{"formula": "ScTe", "sg": "P4/nmm", "xc": "WC", "remark": "doubtful: it includes the strain energy of another functional's geometry", "formation energy from the elements [eV atom⁻¹]": -1.18}
{"formula": "C1 Si1 Ta4", "sg": "P2/m, #10", "xc": "PBEsol", "mean density of states in a window of roughly ±0.4 eV centred on E_F [states/eV per atom]": 0.448, "highest zone-center phonon frequency of the computed cell [cm^-1]": 614.4, "Ta2C–Ta2Si mixing energy (P-3m1 endmembers as reference) [meV per atom]": 186.1}
{"formula": "As2 B4 P1 Sb1", "sg": "R3m, #160", "case": "under biaxial strain of -0.5% in the (11-20) plane", "xc": "HSE06", "lowest zone-center optical phonon frequency (negative if imaginary) [cm^-1]": 95.60}
{"formula": "Al1 Ge1 O3", "sg": "P-31m, #162", "xc": "r2SCAN", "volume per atom [Å3/atom]": 11.7}
{"formula": "Mg1 O1", "sg": "F-43m, #216", "xc": "LDA", "relative energy vs. the P63/mmc polymorph [meV per atom]": 97.85}
{"formula": "As2 Zn1", "sg": "I4_122, #98", "xc": "PBEsol", "lowest zone-center optical phonon frequency (negative if imaginary) [cm^-1]": 67.04, "orientation-averaged phonon thermal conductivity at 300 K [W m⁻¹ K⁻¹]": 4.115, "lattice thermal conductivity perpendicular to the c axis at 300 K [W m⁻¹ K⁻¹]": 3.252, "c-axis component of the lattice thermal conductivity tensor at 300 K [W m⁻¹ K⁻¹]": 5.841, "direction-averaged lattice contribution to the thermal conductivity at 300 K with every element isotopically pure [W m⁻¹ K⁻¹]": 4.145}
{"formula": "C1 Ru2 Y1 Zn2", "sg": "P4/mmm, #123", "xc": "WC", "mean density of states in a window of roughly ±0.2 eV centred on E_F [states/eV per atom]": 0.468}
{"formula": "Pd1 Sb2", "sg": "Pnnm, #58", "case": "ε_[010] = +1.2%, uniaxial", "xc": "SCAN", "mean density of states in a window of roughly ±0.2 eV centred on E_F [states/eV per atom]": 0.363, "E_strain [meV per atom]": 1.634, "uniaxial stress (+ tensile, − compressive) [GPa]": 1.737}
{"formula": "hcp Cd", "measured": "bulk modulus = 46.74 GPa (hexagonal close-packed)", "xc": "PBEsol", "B_0 [GPa]": 58}
{"formula": "Cu1 K1 O1", "sg": "I4/mmm, #139", "case": "under biaxial strain of -1.5% in the (001) plane", "xc": "vdW-DF-cx", "calculated direct gap E_g,dir [eV]": 1.370}
{"formula": "LaYMn2Co2As4", "sg": "C222", "case": "on the lattice of LaYMn2Co2P4", "xc": "PBEsol", "mean density of states in a window of roughly ±0.2 eV centred on E_F [states/eV per atom]": 0.529}
{"formula": "Hf2RuNi", "sg": "P4/mmm", "xc": "MS-PBEl", "calculated bandgap [eV]": 0.00}
{"formula": "Al2 As5 In4 N1", "sg": "Pm, #6", "xc": "PBEsol", "Debye temperature from elastic constants [K]": 278.1}
{"formula": "As1 Be2 P1 Sr1", "sg": "I4mm, #107", "xc": "PBEsol", "effective mass of electrons [m_0]": 0.60}
{"formula": "Au1 Sn1 Ti1 Zn1", "sg": "Pmmm, #47", "xc": "PBEsol", "mean density of states in a window of roughly ±0.2 eV centred on E_F [states/eV per atom]": 0.459, "Fermi velocity averaged over the Fermi surface [10⁵ m/s]": 4.646, "arithmetic mean of the Voigt and Reuss shear moduli [GPa]": 52.19, "E_VRH [GPa]": 137.3, "Voigt-Reuss-Hill Poisson ratio ν_VRH": 0.315, "longitudinal sound speed in the polycrystalline material [km/s]": 4.304}
{"formula": "Hf3 S1 Se9 Zr2", "sg": "P3m1, #156", "xc": "rVV10", "C13 [GPa]": 11.54, "C33 [GPa]": 43.59, "C44 [GPa]": 11.10, "Voigt-Reuss-Hill Poisson ratio ν_VRH": 0.236}
{"formula": "Al2 La1 Pd5", "sg": "I4/mmm, #139", "xc": "r2SCAN", "formation energy from the elements [eV atom⁻¹]": -0.91}
{"formula": "RbCsPb2As2", "sg": "C2/m", "xc": "r2SCAN", "formation energy from the elements [eV atom⁻¹]": -0.44}
{"formula": "NbMoCu2Al4", "sg": "P-4m2", "xc": "r2SCAN", "calculated bandgap [eV]": 0.00}
{"formula": "Al1 As3 Bi3 In5", "sg": "P3m1, #156", "case": "ε_[11-20] = -1%, uniaxial", "xc": "r2SCAN", "lattice parameter a [Å]": 4.500, "c lattice constant [Å]": 22.14, "D_calc [g/cm³]": 6.255, "mean nearest-neighbour distance [Å]": 2.670, "minimum distance from In to its nearest neighbors [Å]": 2.641, "maximum first-shell bond length around indium [Å]": 2.918}
{"formula": "Ru1 Ta3", "sg": "Immm, #71", "xc": "HSEsol+SOC", "volume per atom [Å3/atom]": 16.4}
{"formula": "Cu1 Ga1 Ta4", "sg": "I422, #97", "xc": "HSE06", "mean density of states in a window of roughly ±0.2 eV centred on E_F [states/eV per atom]": 0.417}
{"formula": "Cu1 Pt3", "sg": "P4/mmm, #123", "xc": "TPSS", "mean density of states in a window of roughly ±0.2 eV centred on E_F [states/eV per atom]": 1.384, "Fermi velocity averaged over the Fermi surface [10⁵ m/s]": 3.402}
{"formula": "Al4 N3 Sb1", "sg": "Cm, #8", "xc": "PBEsol", "volume per atom [Å3/atom]": 14.8}
{"formula": "Gd1 I6 In2 Rb1", "sg": "R3, #146", "xc": "HSE06", "Debye temperature from elastic constants [K]": 68.21}
{"formula": "marcasite-type RuTe2", "measured": "a = 5.292, b = 6.404, c = 4.012 Å (on the paper's own axes); RuTe2 (pyrite, Pa-3): density = 9.066 g/cm³", "xc": "HSE06", "lattice parameter a [Å]": 5.268, "b-axis length [Å]": 6.387, "c lattice constant [Å]": 4.019, "D_calc [g/cm³]": 8.749, "mean nearest-neighbour distance [Å]": 2.619}
{"formula": "Rb2K2Sr3CaAs4", "sg": "Fmm2", "xc": "DD-r²SCANH", "calculated direct gap E_g,dir [eV]": 2.288}
{"formula": "Ag1 Cu1 La1 Sr1", "sg": "F-43m, #216", "xc": "MGGAC", "mean density of states in a window of roughly ±0.2 eV centred on E_F [states/eV per atom]": 0.768, "Fermi velocity averaged over the Fermi surface [10⁵ m/s]": 4.164}
{"formula": "C2 In1 Mg1 Zr4", "sg": "P-6m2, #187", "xc": "PET-MAD-S 1.6 (machine-learned potential)", "remark": "without LO-TO splitting", "highest-frequency Γ mode without LO–TO splitting [cm^-1]": 536}
{"formula": "Bi1 Te3", "sg": "P4/mmm, #123", "xc": "LDA", "lowest zone-center optical phonon frequency (negative if imaginary) [cm^-1]": 35.81}
{"formula": "Cd2 Pb2 S1 Se3", "sg": "Pm, #6", "xc": "PBEsol", "hole effective mass m_h* harmonically averaged over directions [m_0]": 0.419, "arithmetic mean of the Voigt and Reuss shear moduli [GPa]": 24.84, "E_VRH [GPa]": 65.93, "Voigt-Reuss-Hill Poisson ratio ν_VRH": 0.327, "longitudinal sound speed in the polycrystalline material [km/s]": 3.548}
{"formula": "Ag2 B1", "sg": "P6_3/mmc, #194", "xc": "HSE06", "volume per atom [Å3/atom]": 14.3}